First-principles data

tetragonal Ca1 Mn1 Pt1 Si2 [I-4m2]
functional: HSE06
elastic stiffness coefficient c$_{13}$: 76.70 GPa
elastic stiffness coefficient c$_{33}$: 184.1 GPa
elastic stiffness coefficient c$_{44}$: 67.40 GPa
largest atomic spin magnetic moment: 4.018 μ_B
Hill-averaged Poisson ratio: 0.268
isotropic aggregate V$_P$: 5.228 km/s

rhombohedral In2 N4 Sc1 Y1 [R3m]
functional: PBEsol
elastic stiffness coefficient c$_{13}$: 97.03 GPa
elastic stiffness coefficient c$_{33}$: 343.3 GPa
elastic stiffness coefficient c$_{44}$: 94.22 GPa
Hill-averaged Poisson ratio: 0.254
isotropic aggregate V$_P$: 6.891 km/s
aggregate shear-wave velocity V$_S$: 3.955 km/s

tetragonal Cd1 K1 Li1 Te2 [I-4m2]
functional: PBEsol
elastic stiffness coefficient c$_{13}$: 10.90 GPa
elastic stiffness coefficient c$_{33}$: 38.46 GPa
elastic stiffness coefficient c$_{44}$: 3.72 GPa
Hill-averaged Poisson ratio: 0.328
isotropic aggregate V$_P$: 2.663 km/s
aggregate shear-wave velocity V$_S$: 1.347 km/s

tetragonal Al1 La1 Mg1 Mn2 [I-4m2]
functional: HSE06
remark: doubtful: it relaxed to a cell whose proportions differ from the given one's by over 8%
elastic stiffness coefficient c$_{13}$: 43.36 GPa
elastic stiffness coefficient c$_{33}$: 68.89 GPa
elastic stiffness coefficient c$_{44}$: 32.67 GPa
largest atomic spin magnetic moment: 4.558 μ_B
Hill-averaged Poisson ratio: 0.329
isotropic aggregate V$_P$: 4.258 km/s

trigonal La2 O2 Te1 [P-3m1]
functional: PBEsol
elastic stiffness coefficient c$_{13}$: 60.57 GPa
elastic stiffness coefficient c$_{33}$: 163.2 GPa
elastic stiffness coefficient c$_{44}$: 57.71 GPa
Hill-averaged Poisson ratio: 0.278
isotropic aggregate V$_P$: 4.771 km/s
aggregate shear-wave velocity V$_S$: 2.645 km/s

trigonal Cd1 Mg2 O6 Zn3 [P3m1]
functional: PBEsol
elastic stiffness coefficient c$_{13}$: 107.7 GPa
elastic stiffness coefficient c$_{33}$: 298.8 GPa
elastic stiffness coefficient c$_{44}$: 63.02 GPa
Hill-averaged Poisson ratio: 0.312
isotropic aggregate V$_P$: 6.527 km/s
aggregate shear-wave velocity V$_S$: 3.412 km/s

rhombohedral Ca1 O6 Sc2 Ti1 [R3]
functional: PBEsol
elastic stiffness coefficient c$_{13}$: 101.6 GPa
elastic stiffness coefficient c$_{33}$: 239.3 GPa
elastic stiffness coefficient c$_{44}$: 69.40 GPa
Hill-averaged Poisson ratio: 0.311
isotropic aggregate V$_P$: 8.250 km/s
aggregate shear-wave velocity V$_S$: 4.325 km/s

tetragonal Cu1 Ge2 Ta1 [P4/mmm]
functional: PBEsol
elastic stiffness coefficient c$_{13}$: 132.4 GPa
elastic stiffness coefficient c$_{33}$: 214.9 GPa
elastic stiffness coefficient c$_{44}$: 73.40 GPa
Hill-averaged Poisson ratio: 0.422

AgLiCdSiS4 [I-4]
functional: HSE06
elastic stiffness coefficient c$_{13}$: 39.13 GPa
elastic stiffness coefficient c$_{33}$: 62.68 GPa
elastic stiffness coefficient c$_{44}$: 23.88 GPa
Hill-averaged Poisson ratio: 0.323
isotropic aggregate V$_P$: 4.598 km/s
aggregate shear-wave velocity V$_S$: 2.350 km/s

hexagonal Y1 Zr3 [P-6m2]
functional: HSE06
elastic stiffness coefficient c$_{13}$: 43.74 GPa
elastic stiffness coefficient c$_{33}$: 137.4 GPa
elastic stiffness coefficient c$_{44}$: 43.45 GPa
Hill-averaged Poisson ratio: 0.247
isotropic aggregate V$_P$: 4.857 km/s
aggregate shear-wave velocity V$_S$: 2.815 km/s

CsN3 [P4/mmm]
functional: PBEsol
elastic stiffness coefficient c$_{13}$: 11.09 GPa
elastic stiffness coefficient c$_{33}$: 51.93 GPa
elastic stiffness coefficient c$_{44}$: 1.53 GPa
Hill-averaged Poisson ratio: 0.368

rhombohedral I6 K2 Tl1 Y1 [R3]
functional: PBEsol
elastic stiffness coefficient c$_{13}$: 10.45 GPa
elastic stiffness coefficient c$_{33}$: 12.10 GPa
elastic stiffness coefficient c$_{44}$: 5.49 GPa
Hill-averaged Poisson ratio: 0.371
isotropic aggregate V$_P$: 2.037 km/s
aggregate shear-wave velocity V$_S$: 0.923 km/s

Ti3Si5C8 [P3m1]
functional: PBEsol
elastic stiffness coefficient c$_{13}$: 105.8 GPa
elastic stiffness coefficient c$_{33}$: 366.2 GPa
elastic stiffness coefficient c$_{44}$: 40.77 GPa
Hill-averaged Poisson ratio: 0.317
isotropic aggregate V$_P$: 9.354 km/s
aggregate shear-wave velocity V$_S$: 4.846 km/s

BaIr2Ni [R-3m]
functional: PBEsol
elastic stiffness coefficient c$_{13}$: 17.57 GPa
elastic stiffness coefficient c$_{33}$: 156.7 GPa
elastic stiffness coefficient c$_{44}$: 10.21 GPa
Hill-averaged Poisson ratio: 0.325

rhombohedral H6 Rh1 Y1 [R-3m]
functional: HSE06
elastic stiffness coefficient c$_{13}$: 43.47 GPa
elastic stiffness coefficient c$_{33}$: 135.2 GPa
elastic stiffness coefficient c$_{44}$: 37.73 GPa
Hill-averaged Poisson ratio: 0.248
isotropic aggregate V$_P$: 5.399 km/s
aggregate shear-wave velocity V$_S$: 3.126 km/s

HfIn2Sn [I-4m2]
functional: HSE06
elastic stiffness coefficient c$_{13}$: 54.30 GPa
elastic stiffness coefficient c$_{33}$: 139.2 GPa
elastic stiffness coefficient c$_{44}$: 27.84 GPa
Hill-averaged Poisson ratio: 0.319
isotropic aggregate V$_P$: 3.636 km/s
aggregate shear-wave velocity V$_S$: 1.875 km/s

tetragonal Ir2 Rh1 V1 [P4/mmm]
functional: HSE06
elastic stiffness coefficient c$_{13}$: 232.7 GPa
elastic stiffness coefficient c$_{33}$: 566.6 GPa
elastic stiffness coefficient c$_{44}$: 283.5 GPa
Hill-averaged Poisson ratio: 0.223
isotropic aggregate V$_P$: 6.292 km/s
aggregate shear-wave velocity V$_S$: 3.756 km/s

Ti2SnO6 [P-31m]
functional: PBEsol
elastic stiffness coefficient c$_{13}$: 144.0 GPa
elastic stiffness coefficient c$_{33}$: 274.4 GPa
elastic stiffness coefficient c$_{44}$: 123.8 GPa
Hill-averaged Poisson ratio: 0.275
isotropic aggregate V$_P$: 8.195 km/s
aggregate shear-wave velocity V$_S$: 4.567 km/s

trigonal I6 Na2 Te1 [P-31m]
functional: rVV10
elastic stiffness coefficient c$_{13}$: 6.69 GPa
elastic stiffness coefficient c$_{33}$: 20.89 GPa
elastic stiffness coefficient c$_{44}$: 2.66 GPa
Hill-averaged Poisson ratio: 0.329

Mn$_2$GaC MAX phase
functional: PBEsol
elastic stiffness coefficient c$_{13}$: 128.3 GPa
elastic stiffness coefficient c$_{33}$: 317.9 GPa
elastic stiffness coefficient c$_{44}$: 121.6 GPa
largest atomic spin magnetic moment: 1.618 μ_B
Hill-averaged Poisson ratio: 0.266
isotropic aggregate V$_P$: 6.524 km/s
experiment: Mn2GaC (P63/mmc): ordered moment = 1.51 μB (film, 150 nm, for Mn, 300 K, neutron diffraction)

rhombohedral Be1 S5 Zn4 [R3m]
functional: PBEsol
elastic stiffness coefficient c$_{13}$: 48.08 GPa
elastic stiffness coefficient c$_{33}$: 158.2 GPa
elastic stiffness coefficient c$_{44}$: 33.22 GPa
Hill-averaged Poisson ratio: 0.301
isotropic aggregate V$_P$: 5.788 km/s
aggregate shear-wave velocity V$_S$: 3.089 km/s

rhombohedral As1 S1 Y1 Zn1 [R-3m]
functional: HSE06+D3(BJ)
elastic stiffness coefficient c$_{13}$: 54.57 GPa
elastic stiffness coefficient c$_{33}$: 111.2 GPa
elastic stiffness coefficient c$_{44}$: 38.86 GPa
Hill-averaged Poisson ratio: 0.317

Ge2Sb2S2Te3 [R3m]
functional: rev-vdW-DF2
elastic stiffness coefficient c$_{13}$: 22.06 GPa
elastic stiffness coefficient c$_{33}$: 38.14 GPa
elastic stiffness coefficient c$_{44}$: 17.29 GPa
Hill-averaged Poisson ratio: 0.292

rhombohedral Cd1 S3 Si1 [R-3]
functional: optPBE-vdW
elastic stiffness coefficient c$_{13}$: 31.02 GPa
elastic stiffness coefficient c$_{33}$: 103.8 GPa
elastic stiffness coefficient c$_{44}$: 5.21 GPa
Hill-averaged Poisson ratio: 0.381